First-principles data

## InGaSSe in P63mc
MACE-MPA-0+D3(BJ) (machine-learned potential) results
heat of formation: -0.56 eV/atom

## Ge2S5Sc2 in P-3m1, trigonal
rev-vdW-DF2 results
heat of formation: -1.26 eV/atom

## BrCl3Cs3I2Rb3 in Cmm2, orthorhombic
GGA-PBEsol results
heat of formation: -1.84 eV/atom

## Ag6KSe4Tl in Cm, monoclinic
GGA-PBEsol results
remark: doubtful: it includes the strain energy of another functional's geometry
heat of formation: -0.26 eV/atom

## ordered NiSe0.5Te0.5 in P4mm, tetragonal
r²SCAN results
remark: doubtful: it includes the strain energy of another functional's geometry
heat of formation: -0.19 eV/atom

## Ge2Sb2Se2Te2S in Cm
r²SCAN results
remark: doubtful: it includes the strain energy of another functional's geometry
heat of formation: -0.10 eV/atom

## PtSe2 (platinum(IV) selenide) in Pa-3, cubic
GGA-PBE results
remark: doubtful: it includes the strain energy of another functional's geometry
heat of formation: -0.18 eV/atom

## ordered Ge0.625Si0.375 in P3m1, trigonal
SevenNet-0 (machine-learned potential) results
heat of formation: -0.01 eV/atom

## NaCl-type stannous selenide
GGA-PBE results
heat of formation: -0.44 eV/atom
expt.: SnSe (Pnma): formation enthalpy -21.7 kcal/mol (298 K, hot-zone calorimetry)

## CHf2N in P4/mmm, tetragonal
GGA-PBE results
remark: doubtful: it includes the strain energy of another functional's geometry
heat of formation: -1.52 eV/atom

## HfPtSe4 in C2/m, monoclinic, nanosheet, layer number N = 1
PBE+D3(BJ) results
heat of formation: -0.71 eV/atom

## Al6Co2RhRu3 in P2/m, monoclinic
GGA-PBEsol results
heat of formation: -0.71 eV/atom

## In8SSe6Te in Cm, monoclinic
PBE+D3(BJ) results
heat of formation: -0.46 eV/atom

## SnPb5S4Se2 in Cmmm
MACE-MPA-0 (machine-learned potential) results
heat of formation: -0.53 eV/atom

## La2Sb in I4/mmm, tetragonal
GGA-PBEsol results
remark: doubtful: it includes the strain energy of another functional's geometry
heat of formation: -0.91 eV/atom
expt.: formation enthalpy -293.8 kJ/mol (300 K, direct-reaction isoperibol calorimetry)

## PbSe4Sn3 in Pm-3m, cubic
GGA-PBE results
heat of formation: -0.46 eV/atom